Calculated properties

GeV5 [Cmmm], at a pressure of 5 GPa by r2SCAN → lowest zone-center optical phonon frequency (negative if imaginary) 134.9 1/cm
CuZn2GaS4 [I-42m] by r2SCAN → unit-cell parameter a 5.357 Å, lattice constant c 10.63 Å, theoretical density 4.270 g/cm^3, average distance from each atom to its closest neighbor 2.302 Å; vs experiment: a = 5.363, c = 10.587 Å (299 K, diffraction)